First-principles data

According to HSE06, GeWO4 (space group C2/m, monoclinic) has a theoretical energy band gap of 1.10 eV. According to r2SCAN+U+rVV10, Cr3O8 (space group C2/m) has a mass per unit volume of 3.45 g/cm^3 and an energy relative to competing phases of 99 meV/atom. According to r2SCAN, harmonic, TiY10B16O3 (space group P-3m1, trigonal) has a min ω_opt(Γ) (r2SCAN, < 0 if imaginary) of 45 cm^-1, a max. phonon frequency at q = 0 (r2SCAN, without NAC) of 702 cm^-1, a r2SCAN frequency of the softest cell-doubling mode (imaginary shown as negative) of 23 cm^-1, a softest unstable phonon frequency calculated with the r2SCAN functional (negative, or 0 if there is none) of 0 cm^-1, a maximum phonon wavenumber at the r2SCAN level of 702 cm^-1 and an average phonon frequency ⟨ω⟩ calculated with r2SCAN of 387 cm^-1. At the r2SCAN level, GaWSi (space group P222, orthorhombic) shows an enthalpy of formation of -0.12 eV atom⁻¹. According to r2SCAN, RuMg3O5 (space group Cm, monoclinic) (remark: the magnetic order is undecided) has a largest local moment of 1.46 Bohr magnetons, a μ_0M_s of 0.06 T, an absolute DOS spin polarization at E_F of 90 % and an energy gain of the FM state over the most stable alternative spin configuration of -5 meV per magnetic atom. At the r2SCAN level, RuOs2O6 (space group P42/mnm) (remark: the magnetic order is undecided) shows a largest local moment of 0.23 Bohr magnetons, a μ_0M_s of 0.01 T, an absolute DOS spin polarization at E_F of 7 % and an energy gain of the FM state over the most stable alternative spin configuration of 0.0 meV per magnetic atom. According to r2SCAN, BiMn3Zr2 (space group P63/mmc, hexagonal) has a net magnetization of 0.00 Bohr magnetons per atom. At the r2SCAN level, Co2MnY2Si5 (space group C2/c, monoclinic) shows a volume of 14.9 Å³ per atom. According to r2SCAN+U, CoCaO2 (space group P63mc, hexagonal) has a volume of 13.1 Å³ per atom. At the HSE06 level, V2O5 (vanadium(V) oxide) (space group Cm, monoclinic) shows a theoretical minimum direct energy gap of 1.75 eV. Measurements on V2O5 (Pmmn) find a smallest direct gap of 2.3 eV (powder, diffuse reflectance). According to HSE06, VMnCs2Se4 (space group P4222, tetragonal) has a mean altermagnetic spin-splitting energy calculated with the HSE06 hybrid functional of 0.119 eV. At the evGW0 from r2SCAN level, LiSi2O3N (space group Pc) shows a minimum vertical QP gap in eigenvalue-only self-consistent GW with fixed W (evGW0) of 8.11 eV. According to r2SCAN, CuCoVTiCa (space group Cmcm, orthorhombic) (remark: the magnetic order is undecided) has a net magnetization of 0.34 Bohr magnetons per atom. According to PBEsol+DMFT at 600 K with a fixed double counting, Ga7Pd2Fe (space group I4/mmm, tetragonal) (double counting: fixed, bands: pbesol, kelvin: 600) has a magnetic-ion character at the poorer band edge in DMFT, set to 0 if gapless or if a wide band determines the gap of 0.00 %. At the r2SCAN+U level, Mn2SiTeF6 (space group C2, monoclinic) shows a net magnetization of 0.00 Bohr magnetons per atom. According to r2SCAN+rVV10, Be2ZnS3 (space group Cc, monoclinic) has an enthalpy of formation of -1.13 eV atom⁻¹.